Formula; Space group; Case; experimental value; Theory; Remark; Result
L21 Fe₂GaNb; -; -; -; DFT (PBE); -; calculated energy band gap 0.06 eV
alpha-CoI₂; P-3m1, No. 164; -; -; HSE06 hybrid DFT; -; calculated smallest direct band-gap energy E_g,dir 2.76 eV
Mg3SbO6; R3; -; -; DFT (PBE); -; E_form -2.02 eV/atom
FeMnO₆V; P-42₁m, No. 113; -; -; r2SCAN+U; -; magnetic moment per atom 0.00 μB/atom
FFeH₂O₂; Cc, No. 9; -; -; HSE06 hybrid DFT; -; calculated smallest direct band-gap energy E_g,dir 4.08 eV
Ra2YPaO6; P4/mnc; -; -; r2SCAN meta-GGA; -; volume per atom 17.4 Å^3/atom
GeK₂Te₅Y₂; R3m, No. 160; -; -; r2SCAN+rVV10; -; magnetic moment per atom 0.00 μB/atom
Rb2CuAuBr6; P21/c; -; -; HSEsol; -; volume per atom 31.9 Å^3/atom
C₄OsSc₃; Immm, No. 71; -; volume 11.51 Å³/atom (293 K, diffraction); DFT (PBE); -; volume per atom 11.6 Å^3/atom
NaTiSi2O6; C2/c; -; volume 10.93 Å³/atom (215 K, diffraction); DFT (PBE); -; volume per atom 11.2 Å^3/atom
B₇FeTi₄; Pmm2, No. 25; -; -; r2SCAN meta-GGA; -; "mass density 4.85 g/cm^3; signed distance to the hull of all other phases (positive above) 144 meV/atom; cohesive energy per atom 6.42 eV/atom; N(E_F) 0.20 per eV per atom"
FeUO4; Pna21; -; -; r2SCAN+U; the magnetic order is undecided; "maximum local moment m_max 3.43 Bohr magnetons; magnetic polarization J 0.00 T; lowest energy among non-FM spin configurations, referenced to FM -1 meV per magnetic atom"
Cs₄K₃NiO₈; P-1, No. 2; -; -; r2SCAN+U; -; calculated energy band gap 0.00 eV
Gd2S3-type O₃Sc₂; Pnma, No. 62; -; O3Sc2 (C-type (bcc), Ia-3): formation enthalpy -1909 kJ/mol (298.15 K); r2SCAN meta-GGA; -; E_form -3.71 eV/atom
Co₂GeZr; Fm-3m, No. 225; -; -; r2SCAN meta-GGA; -; volume per atom 13.7 Å^3/atom
NbTe2; P63/mmc; -; NbTe2 (C2/m): density 7.6 g/cm³; r2SCAN+rVV10; -; "mass density 7.07 g/cm^3; signed distance to the hull of all other phases (positive above) 16 meV/atom; cohesive energy per atom 4.46 eV/atom; N(E_F) 0.63 per eV per atom"
BiCuOS; P4/nmm, No. 129; -; -; DFT (PBE); -; E_form -0.67 eV/atom
Cl₃RbTi; P6₃/mmc, No. 194; -; -; r2SCAN+rVV10; -; magnetic moment per atom 0.00 μB/atom
CsMnCl3; R-3m; -; volume 27.94 Å³/atom (diffraction); r2SCAN+U+rVV10; -; volume per atom 27.5 Å^3/atom
Cu3Au-type InLa₃; -; compare: elements; band gap 0 eV (a metal, no gap); RPBE; -; bandgap computed using the RPBE functional 0.00 eV
AuCsF₄; Immm, No. 71; -; -; r2SCAN meta-GGA; -; E_form -1.97 eV/atom
HgNb₄; R-3m, No. 166; -; -; r2SCAN meta-GGA; -; "modulus of rigidity (G) 33 GPa; modulus of elasticity in tension 93 GPa"
BeCuP; F-43m, No. 216; -; -; HSEsol; -; magnetic moment per atom 0.00 μB/atom
CuInS₂; Pna2₁, No. 33; -; CuInS2 (chalcopyrite, I-42d): band gap 1.5 eV; HSE06 hybrid DFT; -; calculated smallest direct band-gap energy E_g,dir 1.24 eV